DFT results

Calculations on NbTa2Te4 [Pm] with SCAN yield a DOS near EF (about ±0.4 eV) of 0.392 states/eV per atom.
Calculations on a substitutional chlorine impurity at the carbon site (Cl_C) in AlTi3C [R-3m] (site fraction 1/7) with HSE03 yield a DOS near EF (about ±0.4 eV) of 0.618 states/eV per atom.
Calculations on a substitutional scandium impurity at the tungsten site (Sc_W) in tungsten dioxide [Fm-3m] (site fraction 1/8) with LDA yield a DOS near EF (about ±0.4 eV) of 1.054 states/eV per atom.
Calculations on Tc substituting for Re in Ba2CaReO6 [I4/m] (1 in 4) with rMS-RPBEl yield a DOS near EF (about ±0.4 eV) of 0.467 states/eV per atom.
Calculations on UCs2I6 [Fm-3m] with PBEsol (remark: doubtful) yield a DOS near EF (about ±0.4 eV) of 0.910 states/eV per atom and a spin polarization around the Fermi energy of 99.69 %.
Calculations on La2Cu2O5 [Pbam] with TM yield a DOS near EF (about ±0.4 eV) of 0.249 states/eV per atom.
With PBEsol, we obtain for a neutral manganese vacancy defect (Vac_Mn) in manganese dioxide [Pnnm] (24 atoms/cell) a DOS near EF (about ±0.4 eV) of 0.474 states/eV per atom, a spin polarization around the Fermi energy of -15.26 %, a total spin moment ms of the cell of 3.496 Bohr magnetons and a largest local spin magnetic moment μ_spin of 2.090 Bohr magnetons.
With PBEsol, we obtain for a substitutional sodium impurity at the silicon site (Na_Si) in full-Heusler Fe2MnSi (site fraction 1/8) a DOS near EF (about ±0.4 eV) of 0.797 states/eV per atom, a spin polarization around the Fermi energy of 78.77 %, a total spin moment ms of the cell of 21 Bohr magnetons and a largest local spin magnetic moment μ_spin of 2.455 Bohr magnetons.
Calculations on a substitutional tantalum impurity at the rhenium site (Ta_Re) in a sheet of ReZrS4 (site fraction 1/6) with PBEsol yield a DOS near EF (about ±0.4 eV) of 0.379 states/eV per atom.
With r2SCAN, we obtain for a neutral silver vacancy defect (Vac_Ag) (site 5 of 6) in gamma-In4Ag9 (52 atoms/cell) a DOS near EF (about ±0.4 eV) of 0.225 states/eV per atom.
With AM05, we obtain for a substitutional sulfur impurity at the nitrogen site (S_N) (site 1 of 2) in In3N2As [P3m1] (site fraction 1/8) a DOS near EF (about ±0.4 eV) of 0.159 states/eV per atom.
With HSE06, we obtain for YbCd2 [P63/mmc] a DOS near EF (about ±0.4 eV) of 0.421 states/eV per atom.
With HSE06, we obtain for a substitutional silicon impurity at the gallium site (Si_Ga) in Al5GaLa2 [Amm2] (site fraction 1/4) a DOS near EF (about ±0.4 eV) of 0.254 states/eV per atom.
Calculations on the neutral oxygen interstitial (O_i) in SnZr4PN2 [P-6m2] (32 atoms/cell) with HSE06 yield a DOS near EF (about ±0.4 eV) of 0.284 states/eV per atom.
With N12, we obtain for antiperovskite PdCo3N a DOS near EF (about ±0.4 eV) of 1.254 states/eV per atom, a spin polarization around the Fermi energy of -55.04 % and a largest local spin magnetic moment μ_spin of 1.479 Bohr magnetons. Measurements on PdCo3N (Pm-3m) find an ordered moment of 1.2 μB (film, for Co, magnetometry).
Calculations on a substitutional molybdenum impurity at the iron site (Mo_Fe) in CuFeGe4 [Fmmm] (site fraction 1/4) with MS-PBEl yield a DOS near EF (about ±0.4 eV) of 0.442 states/eV per atom.
With OFR2, we obtain for a neutral molybdenum-on-vanadium antisite defect (Mo_V) in MoVNb2 [Fm-3m] (32 atoms/cell) a DOS near EF (about ±0.4 eV) of 1.191 states/eV per atom.
Calculations on a substitutional zirconium impurity at the tantalum site (Zr_Ta) in 1T-tantalum disulfide (11.1% Zr doping) with r2SCAN+D3(BJ) yield a DOS near EF (about ±0.4 eV) of 0.438 states/eV per atom.
Calculations on Pt6CrHf [P4/mmm] with HSE06 yield a DOS near EF (about ±0.4 eV) of 0.518 states/eV per atom, a spin polarization around the Fermi energy of 12.06 % and a largest local spin magnetic moment μ_spin of 3.532 Bohr magnetons.
With r2SCAN, we obtain for PdBi2 [Pa-3] a DOS near EF (about ±0.4 eV) of 0.439 states/eV per atom.
Calculations on B8 aluminum arsenide with r2SCAN (remark: doubtful) yield a DOS near EF (about ±0.4 eV) of 0.217 states/eV per atom.
With HSE06, we obtain for a neutral zirconium vacancy defect (Vac_Zr) (site 3 of 4) in Zr3CN2 [P-6m2] (36 atoms/cell) a DOS near EF (about ±0.4 eV) of 0.238 states/eV per atom.
With HSE06, we obtain for a neutral Ag vacancy (site 1 of 2) in MgAg6Al [P4/mmm] (32-atom cell) a DOS near EF (about ±0.4 eV) of 0.257 states/eV per atom.
With r2SCAN, we obtain for CrIr2Rh [Amm2] a DOS near EF (about ±0.4 eV) of 0.899 states/eV per atom, a spin polarization around the Fermi energy of 30.03 % and a largest local spin magnetic moment μ_spin of 2.381 Bohr magnetons.